Lu2Fe3Co4B3 (P6/mmm) / r2SCAN / cell volume per atom 12 Å³/atom
AgCrVO4 (No. 1) / r2SCAN+U / cell volume per atom 14 Å³/atom
LaSbTe3 (P2/c) / r2SCAN+rVV10 / cell volume per atom 32 Å³/atom
In3AsS6 (No. 92) / r2SCAN+rVV10 / cell volume per atom 24 Å³/atom
Mn2SiO4 (No. 148) / r2SCAN / cell volume per atom 13 Å³/atom; vs experimental value: Mn2SiO4 (Pnma): volume 11.62 Å³/atom (diffraction)
TiWO5 (P42/mnm) / r2SCAN+rVV10 / cell volume per atom 11 Å³/atom
Li2BeSi3 (No. 122) / r2SCAN / cell volume per atom 15 Å³/atom
La2FeTiPN3 (P4/nmm) / r2SCAN / cell volume per atom 16 Å³/atom
AgGeSiTe4 (No. 14) / r2SCAN+rVV10 / cell volume per atom 30 Å³/atom
AuInHfO5 (No. 1) / r2SCAN / cell volume per atom 14 Å³/atom
ZrSbAs (Cmcm) / r2SCAN+rVV10 / cell volume per atom 21 Å³/atom
Fe2BP (No. 4), nonmagnetic calculation / r2SCAN / cell volume per atom 9 Å³/atom